Simulation summary

[r²SCAN] ZnAl2ZrN4 (Pm): electron band mass = 0.36 m0
[PBEsol] V₂ZrN (Cmmm): atomic volume = 13.1 Å3/atom
[r²SCAN] Si₇GeSn₆ (Imm2): length of lattice vector a = 4.183 angstrom, b = 4.203 angstrom, lattice constant c = 41.71 angstrom, crystal density = 4.444 g/cm^3, mean nearest-neighbor separation = 2.538 angstrom, minimum first-shell distance around Ge = 2.616 angstrom
[PBEsol+DMFT] anti-rutile Ti₂N, (100) in-plane biaxial strain of -1.2%: long-time d-shell moment in the paramagnet (maximum over sites) = 0.075 μB, maximum short-time (τ = 0) d-shell moment = 1.561 μB, quasiparticle mass renormalization = 1.179
[PBEsol] Ni₅In (P-62m): electronic DOS in a window of about ±0.2 eV centered on the Fermi energy = 1.393 states/eV per atom, spin polarization near the Fermi level = -51.77 %, largest local magnetic moment (spin contribution) = 0.341 μB
[MS-B86bl] TiHfN₂O (I4mm): atomic volume = 15.8 Å3/atom
[r²SCAN] SnAu₂Sb (Fd-3m): atomic volume = 23.1 Å3/atom
[optB88-vdW] MnLaBaO₄ (I4mm): electronic DOS in a window of about ±0.2 eV centered on the Fermi energy = 0.163 states/eV per atom, spin polarization near the Fermi level = 76.22 %, largest local magnetic moment (spin contribution) = 3.595 μB
[PBEsol] AuMgCa₂N (P4/mmm): electronic DOS in a window of about ±0.2 eV centered on the Fermi energy = 0.531 states/eV per atom, GH = 36.76 GPa, isotropic Young's modulus in the Voigt–Reuss–Hill (VRH) scheme = 93.15 GPa, elastic stiffness coefficient c11 = 126.2 GPa, elastic stiffness coefficient c12 = 26.55 GPa, elastic stiffness coefficient c13 = 41.40 GPa
[PET-OMat-S (machine-learned potential)] InKS₂ (Pna2₁): formation energy per atom = -0.93 eV atom⁻¹
[PBEsol] La3NbO7 (Cmcm), +2.4% uniaxial strain along [010]: atomic volume = 14.8 Å3/atom; vs expt.: unstrained La3NbO7 (Cmcm): volume 15.01 Å³/atom (diffraction)
[PBEsol+DMFT] MnRe2O8 (P-3m1), +1.5% biaxial strain in the (0001) plane (remark: not the ground state): long-time d-shell moment in the paramagnet (maximum over sites) = 4.763 μB, maximum short-time (τ = 0) d-shell moment = 4.788 μB